Simulation summary

Measurements on CsSbF6 (R-3) find a = 7.904, c = 8.261 Å (diffraction). PBE predicts that CsSbF6 [R-3] has a unit cell dimension a of 8.189 Å, a unit-cell parameter c of 8.414 Å, a D_calc of 3.759 g/cm^3 and an average nearest-neighbor distance of 2.090 Å.

PBEsol gives In2S2Se [Cc] (-4.5% equibiaxial strain in (001)) a unit cell dimension a of 11.02 Å, a cell length b of 6.391 Å, a unit-cell parameter c of 7.186 Å, a D_calc of 5.638 g/cm^3, an average nearest-neighbor distance of 2.524 Å and a minimum distance from S to its nearest neighbors of 2.498 Å.

PBE predicts that HfWSbP [Imm2] has a unit cell dimension a of 3.424 Å, a cell length b of 3.654 Å, a unit-cell parameter c of 12.08 Å, a D_calc of 11.31 g/cm^3, an average nearest-neighbor distance of 2.585 Å and a minimum distance from Sb to its nearest neighbors of 2.766 Å.

PBE gives Mn19Fe4C6 [Imm2] a unit cell dimension a of 7.359 Å, a cell length b of 10.39 Å and a unit-cell parameter c of 7.352 Å.

PBE predicts that MgZn3O4 [P3m1] (-3% biaxial strain in the (0001) plane) has a unit cell dimension a of 3.194 Å, a unit-cell parameter c of 21.62 Å, a D_calc of 4.947 g/cm^3, an average nearest-neighbor distance of 1.976 Å, a minimum distance from O to its nearest neighbors of 1.956 Å and a maximum first-shell bond length around oxygen of 1.993 Å.

As measured, KMgBi (P4/nmm) has a = 4.881, c = 8.377 Å (295 K, powder X-ray diffraction). PBEsol predicts that KMgBi [P4/nmm] has a unit cell dimension a of 4.866 Å, a unit-cell parameter c of 8.333 Å, a D_calc of 4.585 g/cm^3 and an average nearest-neighbor distance of 3.201 Å.

r2SCAN gives HfTaMoC3 [P3m1] a unit cell dimension a of 3.180 Å, a unit-cell parameter c of 7.716 Å, a D_calc of 12.08 g/cm^3, an average nearest-neighbor distance of 2.226 Å, a minimum distance from Hf to its nearest neighbors of 2.261 Å and a maximum first-shell bond length around hafnium of 2.298 Å.

When TiPdGe (P-62m) is measured, a = 6.603, c = 3.7 Å (293 K, diffraction). PBE gives TiPdGe [P-62m] a unit cell dimension a of 6.650 Å, a unit-cell parameter c of 3.726 Å, a D_calc of 7.923 g/cm^3, an average nearest-neighbor distance of 2.583 Å, a minimum distance from Pd to its nearest neighbors of 2.498 Å and a maximum first-shell bond length around palladium of 2.540 Å.

In experiments on PrFe4As12 (Im-3), a = 8.312 Å (X-ray diffraction). PBE predicts that PrFe4As12 [Im-3] has a unit cell dimension a of 8.359 Å.

PBEsol predicts that CrMnO4 [P2_1/m] ([001] axis strained uniaxially by -1.6%) has a unit cell dimension a of 4.684 Å, a cell length b of 2.875 Å, a unit-cell parameter c of 8.971 Å, a D_calc of 4.700 g/cm^3, an average nearest-neighbor distance of 1.877 Å and a minimum distance from O to its nearest neighbors of 1.867 Å.

PBE predicts that TiSnS4 [Imma] ([100] axis strained uniaxially by -1%) has a unit cell dimension a of 6.910 Å, a cell length b of 7.437 Å, a unit-cell parameter c of 10.42 Å, a D_calc of 3.655 g/cm^3, an average nearest-neighbor distance of 2.479 Å and a minimum distance from Ti to its nearest neighbors of 2.435 Å.

PBEsol predicts that PtAu [R-3m] (+1.6% biaxial strain in the (0001) plane) has a unit cell dimension a of 2.862 Å, a unit-cell parameter c of 13.80 Å, a D_calc of 19.95 g/cm^3, an average nearest-neighbor distance of 2.832 Å, a minimum distance from Au to its nearest neighbors of 2.832 Å and a maximum first-shell bond length around gold of 2.862 Å.

rev-vdW-DF2 gives CdSn2GeO4 [Cm] (at p = 4.5 GPa) a unit cell dimension a of 4.760 Å, a cell length b of 4.590 Å, a unit-cell parameter c of 10.92 Å, a D_calc of 6.846 g/cm^3, an average nearest-neighbor distance of 2.115 Å and a minimum distance from Cd to its nearest neighbors of 2.231 Å.

r2SCAN predicts that TaNbCN [P4/mmm] (+1.2% biaxial strain in the (001) plane) has a unit cell dimension a of 3.174 Å, a unit-cell parameter c of 4.430 Å, a D_calc of 11.16 g/cm^3, an average nearest-neighbor distance of 2.215 Å, a minimum distance from Nb to its nearest neighbors of 2.215 Å and a maximum first-shell bond length around niobium of 2.245 Å.

PBEsol gives Sc3In2N5 [R-3m] (-2.4% uniaxial strain along [0001]) a unit cell dimension a of 3.251 Å, a unit-cell parameter c of 37.98 Å, a D_calc of 6.229 g/cm^3, an average nearest-neighbor distance of 2.246 Å, a minimum distance from In to its nearest neighbors of 2.303 Å and a maximum first-shell bond length around indium of 2.304 Å.

PBEsol predicts that ordered BaHf0.5Ti0.5O3 [Pmm2] has a unit cell dimension a of 4.079 Å, a cell length b of 8.068 Å, a unit-cell parameter c of 4.129 Å, a D_calc of 7.296 g/cm^3 and an average nearest-neighbor distance of 2.130 Å.

PBE+U gives SrErFe4O7 [C2] a unit cell dimension a of 8.726 Å, a cell length b of 9.144 Å, a unit-cell parameter c of 6.234 Å and a conventional unit cell angle β of 133.8 °.

PBE gives a two-dimensional structure of MoReS4 a unit cell dimension a of 3.144 Å, a cell length b of 5.564 Å, an average nearest-neighbor distance of 2.397 Å and a thickness excluding van der Waals radii of 3.266 Å.

PBE+D3(BJ) gives ordered W0.25Mo0.75S2 [Imm2] (-1.2% equibiaxial strain in (010)) a unit cell dimension a of 3.113 Å, a cell length b of 24.26 Å, a unit-cell parameter c of 5.391 Å, a D_calc of 5.939 g/cm^3, an average nearest-neighbor distance of 2.393 Å and a minimum distance from S to its nearest neighbors of 2.391 Å.

PBEsol predicts that MoW2S9 [Cmmm] (at 4 GPa) has a unit cell dimension a of 8.872 Å, a cell length b of 15.35 Å, a unit-cell parameter c of 4.570 Å, a D_calc of 4.013 g/cm^3, an average nearest-neighbor distance of 2.291 Å and a minimum distance from W to its nearest neighbors of 2.285 Å.

r2SCAN+D3(BJ) gives ordered W0.5Mo0.5S1.75Se0.25 [Pm] (-0.8% equibiaxial strain in (001)) a unit cell dimension a of 5.472 Å, a cell length b of 3.160 Å, a unit-cell parameter c of 12.50 Å, a D_calc of 6.629 g/cm^3, an average nearest-neighbor distance of 2.405 Å and a minimum distance from S to its nearest neighbors of 2.390 Å.

PBE gives ordered Ge0.7Si0.3 [R3m] ([0001] axis strained uniaxially by +3%) a unit cell dimension a of 3.996 Å, a unit-cell parameter c of 50.56 Å, a D_calc of 4.223 g/cm^3, an average nearest-neighbor distance of 2.454 Å, a minimum distance from Ge to its nearest neighbors of 2.454 Å and a maximum first-shell bond length around germanium of 2.549 Å.

PBEsol gives Co2Pd [Immm] (-1.5% equibiaxial strain in (001)) a unit cell dimension a of 2.551 Å, a cell length b of 3.443 Å, a unit-cell parameter c of 8.039 Å, a D_calc of 10.55 g/cm^3, an average nearest-neighbor distance of 2.463 Å and a minimum distance from Pd to its nearest neighbors of 2.551 Å.

LDA gives Sr2FeI6 [Fm-3m] a unit cell dimension a of 10.44 Å, a D_calc of 5.792 g/cm^3 and an average nearest-neighbor distance of 2.795 Å.

r2SCAN gives ordered YMg1.5Cd2.5 [Amm2] a unit cell dimension a of 6.283 Å, a cell length b of 7.026 Å, a unit-cell parameter c of 10.98 Å, a D_calc of 5.571 g/cm^3 and an average nearest-neighbor distance of 2.845 Å.

Experiment gives YAlO3 (orthorhombic perovskite, Pnma) at ambient pressure a density of 5.35 g/cm³. PBEsol predicts that cubic perovskite YAlO3 [Pm-3m] (at 2.5 GPa) has a unit cell dimension a of 3.669 Å, a D_calc of 5.509 g/cm^3 and an average nearest-neighbor distance of 1.987 Å.

PBE predicts that Ni6PbSb [P4/mmm] has a unit cell dimension a of 3.772 Å, a unit-cell parameter c of 7.541 Å, a D_calc of 10.54 g/cm^3 and an average nearest-neighbor distance of 2.633 Å.

LDA gives a two-dimensional structure of HfSnS3Se a unit cell dimension a of 3.608 Å, a cell length b of 6.375 Å, an average nearest-neighbor distance of 2.536 Å and a thickness excluding van der Waals radii of 3.070 Å.

PBEsol gives ordered LiCl0.8Br0.2 [Immm] (at p = 2.5 GPa) a unit cell dimension a of 3.553 Å, a cell length b of 5.034 Å, a unit-cell parameter c of 17.77 Å, a D_calc of 2.679 g/cm^3, an average nearest-neighbor distance of 2.473 Å and a minimum distance from Br to its nearest neighbors of 2.517 Å.

PBE predicts that Hf4PdCd [C2/m] ([010] axis strained uniaxially by -3%) has a unit cell dimension a of 12.50 Å, a cell length b of 3.146 Å, a unit-cell parameter c of 6.495 Å, a D_calc of 12.55 g/cm^3, an average nearest-neighbor distance of 2.981 Å and a minimum distance from Cd to its nearest neighbors of 3.029 Å.

r2SCAN gives TaMo3CN [Cm] (+1.5% biaxial strain in the (001) plane) a unit cell dimension a of 10.21 Å, a cell length b of 2.990 Å, a unit-cell parameter c of 5.099 Å, a D_calc of 10.74 g/cm^3, an average nearest-neighbor distance of 2.119 Å and a minimum distance from C to its nearest neighbors of 2.121 Å.

PBE gives Ti5Fe3NiSb4 [R3m] a unit cell dimension a of 4.268 Å and a unit-cell parameter c of 41.53 Å.